Q: What does PET-OMat-S (machine-learned potential) give for MgCd2Zn3Se6 (P31m)?
A: The G_VRH is 19.44 GPa, the E_VRH is 51.47 GPa, the highest zone-center phonon frequency of the computed cell is 283.9 cm^-1 and the excess enthalpy over a mechanical mixture of P3m1 MgZnSe2 and P3m1 CdZnSe2 is -0.614 meV/atom.

Q: What does PET-MAD-S 1.6 (machine-learned potential) give for ScAl2In3N6 (C2/m)?
A: The G_VRH is 128.7 GPa and the E_VRH is 322.5 GPa.

Task: estimate the PET-OMAD-S (machine-learned potential) result for Y2Al3In3N8 (Cmm2).
Answer: G_VRH 46.48 GPa, E_VRH 126.0 GPa and highest zone-center phonon frequency of the computed cell 674.1 cm^-1

Task: estimate the PBE+D3(BJ) result for HfZr2S6 (C2/m).
Answer: G_VRH 28.56 GPa and E_VRH 69.34 GPa

Q: What does PET-OMat-S (machine-learned potential) give for K4CdAs2 (R-3m)?
A: The G_VRH is 7.09 GPa, the E_VRH is 18.19 GPa, the C11 is 25.05 GPa, the C12 is 7.47 GPa, the C13 is 7.46 GPa and the C33 is 31.60 GPa.

Task: estimate the MACE-MPA-0 (machine-learned potential) result for Ti5NiBPbSi (Pm).
Answer: G_VRH 68.31 GPa, E_VRH 175.2 GPa, highest zone-center phonon frequency of the computed cell 468.6 cm^-1, excess enthalpy over a mechanical mixture of Amm2 Ti5NiBSi2 and Amm2 Ti5NiBPb2 10.99 meV/atom, Poisson's ratio from the Hill-averaged bulk and shear moduli 0.283 and isotropic aggregate VP 5.847 km/s

Task: estimate the PET-OMAD-S+D3(BJ) (machine-learned potential) result for ordered W0.5Mo0.5Te0.25S0.75Se (Pm).
Answer: G_VRH 41.20 GPa, E_VRH 103.2 GPa, highest zone-center phonon frequency of the computed cell 422.4 cm^-1, excess enthalpy over a mechanical mixture of Pm WMoS2Se2 and Pm WMoTe2Se2 4.900 meV/atom and Poisson's ratio from the Hill-averaged bulk and shear moduli 0.252

Task: estimate the SevenNet-0 (machine-learned potential) result for AuCuSn2 (P3m1).
Answer: G_VRH 14.08 GPa, E_VRH 39.75 GPa, C11 89.09 GPa, C12 71.47 GPa, C13 62.33 GPa and C33 102.8 GPa

Q: What does PBEsol give for InWO3 (Pm-3m)?
A: The G_VRH is 96.29 GPa, the E_VRH is 252.0 GPa, the highest zone-center phonon frequency of the computed cell is 760.8 cm^-1, the Poisson's ratio from the Hill-averaged bulk and shear moduli is 0.308, the isotropic aggregate VP is 6.128 km/s and the transverse acoustic velocity vT in polycrystalline form is 3.225 km/s.

Q: What does PET-OMAD-S (machine-learned potential) give for Pt2GeSi (Pmma)?
A: The G_VRH is 56.94 GPa and the E_VRH is 154.4 GPa.

Q: What does SevenNet-0 (machine-learned potential) give for TaN (I41md)?
A: The G_VRH is 148.3 GPa, the E_VRH is 387.7 GPa, the C11 is 583.3 GPa, the C12 is 251.6 GPa, the C13 is 216.8 GPa and the C33 is 499.7 GPa.
In the lab, TaN (hexagonal) shows a Young's modulus of 590 GPa.

Task: estimate the PET-MAD-S 1.6 (machine-learned potential) result for Ba2YScSe5 (Cmc21).
Answer: G_VRH 23.08 GPa, E_VRH 58.38 GPa, highest zone-center phonon frequency of the computed cell 322.8 cm^-1, Poisson's ratio from the Hill-averaged bulk and shear moduli 0.265, isotropic aggregate VP 3.812 km/s and transverse acoustic velocity vT in polycrystalline form 2.156 km/s

Task: estimate the PET-MAD-S 1.6 (machine-learned potential) result for MgSc3Ag4 (Im-3m).
Answer: G_VRH 29.58 GPa, E_VRH 78.24 GPa, highest zone-center phonon frequency of the computed cell 215.2 cm^-1, excess enthalpy over a mechanical mixture of Pm-3m ScAg and Pm-3m MgAg 33.77 meV/atom, Poisson's ratio from the Hill-averaged bulk and shear moduli 0.323 and isotropic aggregate VP 4.264 km/s

Task: estimate the PBEsol result for perovskite BaSnO3.
Answer: G_VRH 97.06 GPa, E_VRH 239.9 GPa, C11 285.0 GPa, C12 84.88 GPa, C44 95.12 GPa and Poisson's ratio from the Hill-averaged bulk and shear moduli 0.236
Experimentally, BaSnO3 (Pm-3m) has a shear modulus of 99.9 GPa (polycrystal, 95% dense, ultrasonic pulse-echo), a Young's modulus of 244 GPa (ceramic, 298 K, 95% dense) and a Poisson's ratio of 0.22 (cubic, ceramic, 298 K, about 95% dense, derived from measured E and G).

Task: estimate the PBE+D3(BJ) result for Sn5ZnO6 (Pmm2).
Answer: G_VRH 20.79 GPa and E_VRH 52.48 GPa

Task: estimate the LDA result for BiSbSTe2 (R3m).
Answer: G_VRH 28.44 GPa, E_VRH 71.21 GPa, C11 92.99 GPa, C12 27.13 GPa and C13 33.52 GPa

Q: What does SevenNet-0 (machine-learned potential) give for ordered W0.5Mo0.5Si2 (C2/m)?
A: The G_VRH is 58.11 GPa and the E_VRH is 159.8 GPa.

Q: What does GFN1-xTB (tight binding) give for Sn2Ge3Si7 (P3m1)?
A: The G_VRH is 34.04 GPa, the E_VRH is 88.48 GPa, the C11 is 122.0 GPa, the C12 is 49.98 GPa, the C13 is 43.89 GPa and the C33 is 144.0 GPa.

Q: What does PET-MAD-S 1.6+D3(BJ) (machine-learned potential) give for NbMo2ReS8 (Pm)?
A: The G_VRH is 36.46 GPa, the E_VRH is 89.33 GPa and the Poisson's ratio from the Hill-averaged bulk and shear moduli is 0.225.

Q: What does MACE-MPA-0 (machine-learned potential) give for ordered Ga0.5Al0.5As0.5Sb0.5 (R3m)?
A: The G_VRH is 27.97 GPa, the E_VRH is 72.01 GPa, the C11 is 101.1 GPa, the C12 is 38.49 GPa, the C13 is 29.98 GPa and the C33 is 109.2 GPa.

Q: What does MACE-MPA-0+D3(BJ) (machine-learned potential) give for LaOI (P4/nmm)?
A: The G_VRH is 27.70 GPa, the E_VRH is 66.54 GPa, the C11 is 113.9 GPa, the C12 is 31.28 GPa, the C13 is 21.15 GPa and the C33 is 30.66 GPa.

Q: What does EAM (force field) give for Ta2WMo2 (Cm)?
A: The G_VRH is 103.8 GPa and the E_VRH is 273.3 GPa.

Q: What does PET-OMat-S+D3(BJ) (machine-learned potential) give for NiClI (R3m)?
A: The G_VRH is 22.94 GPa, the E_VRH is 59.00 GPa, the C11 is 101.7 GPa, the C12 is 34.32 GPa, the C13 is 15.98 GPa and the C33 is 83.47 GPa.

Q: What does MACE-MPA-0 (machine-learned potential) give for AlAg3 (Pm-3m)?
A: The G_VRH is 25.80 GPa, the E_VRH is 70.06 GPa, the mixing enthalpy (reference states: Ag and Al, both in space group Fm-3m) is -47.97 meV/atom, the Poisson's ratio from the Hill-averaged bulk and shear moduli is 0.358, the isotropic aggregate VP is 3.708 km/s and the transverse acoustic velocity vT in polycrystalline form is 1.746 km/s.

Q: What does r2SCAN give for ordered Si0.625Ge0.375 (P-43m)?
A: The G_VRH is 63.96 GPa, the E_VRH is 154.3 GPa, the mixing enthalpy (reference states: Ge and Si, both in space group Fd-3m) is 17.84 meV/atom, the Poisson's ratio from the Hill-averaged bulk and shear moduli is 0.206, the Vickers hardness predicted by an empirical model is 9.658 GPa and the isotropic aggregate VP is 7.006 km/s.

Q: What does PET-OMat-S (machine-learned potential) give for CaBe2CS (P3m1)?
A: The G_VRH is 69.51 GPa, the E_VRH is 166.9 GPa, the C11 is 195.9 GPa, the C12 is 44.65 GPa, the C13 is 39.94 GPa and the C33 is 194.3 GPa.

Q: What does SevenNet-0+D3(BJ) (machine-learned potential) give for Ba4Zr2HfPbO12 (I4/mmm)?
A: The G_VRH is 83.21 GPa, the E_VRH is 209.2 GPa, the highest zone-center phonon frequency of the computed cell is 768.3 cm^-1, the excess enthalpy over a mechanical mixture of P4/mmm Ba2ZrPbO6 and P4/mmm Ba2ZrHfO6 is -0.550 meV/atom, the Poisson's ratio from the Hill-averaged bulk and shear moduli is 0.257 and the isotropic aggregate VP is 5.967 km/s.

Q: What does PET-OMat-S (machine-learned potential) give for Pb2CGe (R3m)?
A: The G_VRH is 16.09 GPa, the E_VRH is 43.10 GPa, the C11 is 62.58 GPa, the C12 is 32.55 GPa, the C13 is 35.52 GPa and the C33 is 72.20 GPa.

Task: estimate the GFN1-xTB (tight binding) result for WMoSe2S2 (P3m1).
Answer: G_VRH 31.32 GPa, E_VRH 79.09 GPa, excess enthalpy over a mechanical mixture of P-6m2 WMoSe4 and P-6m2 WMoS4 -10.44 meV/atom and Poisson's ratio from the Hill-averaged bulk and shear moduli 0.263

Task: estimate the SevenNet-l3i5 (machine-learned potential) result for NbMoN2 (Pmm2).
Answer: G_VRH 101.9 GPa, E_VRH 275.9 GPa and Poisson's ratio from the Hill-averaged bulk and shear moduli 0.354

Task: estimate the PET-OMat-S (machine-learned potential) result for WGeSi (Cm).
Answer: G_VRH 138.6 GPa and E_VRH 333.9 GPa

Q: What does PET-OMAD-S (machine-learned potential) give for ordered AlAs0.5Sb0.5 (R3m)?
A: The G_VRH is 31.26 GPa, the E_VRH is 79.21 GPa, the C11 is 102.3 GPa, the C12 is 33.62 GPa, the C13 is 31.58 GPa and the C33 is 112.2 GPa.